DFT results

| formula | method | calculated band gap [eV] | experimental value |
|---|---|---|---|
| CuPt-ordered GaAs<sub>0.5</sub>P<sub>0.5</sub> | G0W0 with spin-orbit coupling | 2.02 | GaAs0.5P0.5 (alloy, F-43m): band gap = 2.0 eV (300 K) |
| wurtzite gallium bismuthide | HSE06+D3 | 0.00 | - |